Formula; Symmetry; measured; Method; Result
rock salt NaCl; Fm-3m; density 2.163 g/cm³ (cubic, single crystal, 298 K), cohesive energy 3.2 eV per atom (single crystal, from experimental ionic cohesive energy, ionization energy and electron affinity); DFT-PBE; "crystallographic density D_x 2.10 g/cm³; signed distance to the hull of all other phases (positive above) -657 meV atom⁻¹; energy of cohesion 3.10 eV atom⁻¹"
orthorhombic NaFeF4; Fdd2; NaFeF4 (P21/c): volume 12.99 Å³/atom (diffraction); r²SCAN+U; volume 12.4 Å³ per atom
orthorhombic Na2B3O; Cmmm; -; r²SCAN+rVV10; volume 12.3 Å³ per atom
orthorhombic KPO3; Pbcm; -; DFT (r2SCAN); magnetic moment 0.00 μ_B/atom
triclinic Sr2CuSbO6; P-1; -; DFT (r2SCAN); magnetic moment 0.00 μ_B/atom
CdFeS2; P-4m2; -; DFT (r2SCAN); magnetic moment 0.00 μ_B/atom
rhombohedral LiNdSeS; R3m; -; DFT (r2SCAN); volume 23.6 Å³ per atom
tetragonal SiO2; I4/mcm; "SiO2 (quartz, P3121): cohesive energy 434 kcal/mol; SiO2 (α-tridymite): density 2.26 g/cm³"; DFT-PBE; "crystallographic density D_x 2.24 g/cm³; signed distance to the hull of all other phases (positive above) 401 meV atom⁻¹; energy of cohesion 5.99 eV atom⁻¹"
rhombohedral Hf2SiTe2; R-3m; -; DFT (r2SCAN); magnetic moment 0.00 μ_B/atom
rhombohedral FeZrO3; R-3; -; r²SCAN+rVV10; formation energy -2.69 eV atom⁻¹
tetragonal Cs2CuInCl6; P4/mmm; -; hybrid DFT (HSE06); calculated band gap 0.58 eV
Ta2Ni3Si Laves phase; -; -; DFT (r2SCAN); magnetic moment 0.48 μ_B/atom